Formula, Space group, System, Method, Remark, Result, observed
Au₄Ag₃Al, P4/mmm, -, r2SCAN, -, a-axis length 2.969 Å; c lattice constant 15.48 Å, -
PbGe2F6, C2/m, -, HSE06, -, calculated E_g 4.32 eV, -
TaSe₂H, Cm, -, GW (G0W0 from r²SCAN), -, calculated E_g 2.56 eV, -
(112̄0)-oriented ZrNbAlC surface, P6̄m2, 4.8 Å slab, HSE06, doubtful: it includes the strain energy of another functional's geometry, surface energy γ 2.40 J m⁻², -
scandium thiophosphate (ScPS₄), -, "lead atom occupying a scandium lattice site in a sheet, sublattice concentration 1/6", HSE06, -, substitution energy 5.32 eV, -
HfSn2S6, -, "Bi substituting for Sn in a sheet, 1 in 8", sX-LDA, -, CBM depth below vacuum 7.08 eV, -
Ca3PdAg2, P4/mmm, "neutral Ag vacancy, 24-atom cell", HSE06, -, density of states N(E) averaged over approximately E_F ± 0.4 eV 0.464 states/eV per atom, -
alpha-titanium(III) oxide, -, -, LDA, -, density of states N(E) averaged over approximately E_F ± 0.4 eV 0.588 states/eV per atom, -
Mg2AgInTe4, I-42m, "Pb substituting for In, 1 in 5", HLE17, -, net spin magnetic moment per cell 0.986 μ_B; highest spin magnetic moment among all atomic sites 0.123 μ_B, -
(100)-oriented LaSnSe surface, I4/mmm, 8.4 Å slab, LDA, -, density of states N(E) averaged over approximately E_F ± 0.2 eV 0.604 states/eV per atom, -
(110)-oriented ScPtGaAl surface, Cmc2₁, 11.5 Å slab, PBEsol, -, surface energy γ 1.95 J m⁻², -
SrMgAl₃, I4̄m2, "neutral magnesium on the aluminum site (4-fold site), 45-site supercell", optB88-vdW, -, density of states N(E) averaged over approximately E_F ± 0.4 eV 0.323 states/eV per atom, -
SnPtSe₄, C2/m, "arsenic atom occupying a selenium lattice site (next to 2 Pt and 1 Sn), sublattice concentration 1/24", PET-OMAD-S+D3(BJ) (machine-learned potential), -, substitution energy 0.68 eV, -
Ti₂V₃Mo₂, C2/m, -, HSE12s, -, atomic volume 14.6 Å³ per atom, -
La₄AlSn₃, Pmm2, -, r²SCAN+SOC, -, density of states N(E) averaged over approximately E_F ± 0.4 eV 0.790 states/eV per atom, -
Sr₂Pt₄Ga₃Bi, C222, -, r2SCAN, -, a-axis length 6.377 Å; cell parameter along the b axis 6.385 Å; c lattice constant 10.38 Å, -
(100)-oriented BaAu₄As₂ surface, C2/m, 12.0 Å slab, HISS, doubtful: it includes the strain energy of another functional's geometry, surface energy γ 0.53 J m⁻², -
SeS₇, P1, -, HSE06+D3(BJ), doubtful: it includes the strain energy of another functional's geometry, mixing energy relative to Se and S in the C2221 structure 10.28 meV/atom, -
LaScO3, R3c, -, MN15, -, calculated E_g 7.61 eV, LaScO3 (Pnma): band gap 6.0 eV (onset of optical conductivity)
HgZnSe2, Pmn21, "neutral Se vacancy (next to 3 Hg and 1 Zn), 32-atom cell, from the pure elements", PET-MAD-S 1.6+D3(BJ) (machine-learned potential), -, formation energy 1.64 eV, -
(010)-oriented Al₅P₂As₂Sb surface, Cm, 6.0 Å slab, r2SCAN, -, E_vac − E_VBM 5.56 eV, -
Ba₂Pt₄NiGe₃, P4̄m2, "neutral missing platinum atom (site 1 of 3), 30-site supercell", HISS, -, density of states N(E) averaged over approximately E_F ± 0.4 eV 0.507 states/eV per atom, -
Sr5Ca3Ni2S12, R32, -, PET-OMat-S (machine-learned potential), -, polycrystalline shear modulus in the Voigt-Reuss-Hill approximation 19.32 GPa; modulus of elasticity (Hill average) 49.67 GPa; maximum zone-centre phonon frequency ω_max of the modelled cell 284.6 1/cm; Ca₄NiS₆–Sr₄NiS₆ mixing energy (R3̄c endmembers as reference) 18.29 meV/atom; ν_H 0.286; longitudinal sound speed in the polycrystalline material 4.316 km s⁻¹, -
Y3Fe2Co6Ni, C2/m, -, r2SCAN, -, density of states N(E) averaged over approximately E_F ± 0.4 eV 0.813 states/eV per atom; spin polarisation of the electronic states near the Fermi level -50.26 %; highest spin magnetic moment among all atomic sites 2.850 μ_B, -
(001)-oriented MgZnSi₂O₆ surface, C2/c, 5.0 Å slab, HSE06, -, average nearest-neighbor distance 1.692 Å; slab thickness between the outermost nuclei 3.737 Å; shortest interatomic contact 1.587 Å, -
YNb2B6, P6/mmm, "(10-10) surface, 18.8 Å film", HISS, -, calculated E_g 0.00 eV, -
CsH₂I, Pmmn, "tellurium atom occupying an iodine lattice site, sublattice concentration 1/8", HSE06, -, calculated widest band gap in the vicinity of the Fermi level 2.962 eV; calculated energy of the lowest unoccupied state relative to the highest occupied state 1.292 eV; net spin magnetic moment per cell 1 μ_B; highest spin magnetic moment among all atomic sites 0.566 μ_B, -
RbAgS3, C2/c, "(001) surface, 3.5 Å film", PET-OMat-S (machine-learned potential), -, surface energy γ 0.10 J m⁻², -
Mg₄YPt₂, P4₂/mnm, -, r²SCAN+D3(BJ)-ATM, doubtful: it includes the strain energy of another functional's geometry, formation energy per atom -0.73 eV atom⁻¹, -
Ni5Co5Cu, Cm, -, HSE06, doubtful: it includes the strain energy of another functional's geometry, Ni₅Cu₆–Ni₅Co₆ mixing energy (C2/m endmembers as reference) 7.802 meV/atom, -
CrRu3, P63/mmc, -, LDA, -, density of states N(E) averaged over approximately E_F ± 0.2 eV 1.050 states/eV per atom, -
(010)-oriented Rh₄NiZn surface, C2/m, 3.9 Å slab, LDA, -, spin polarisation of the electronic states near the Fermi level -11.98 %; highest spin magnetic moment among all atomic sites 0.392 μ_B, -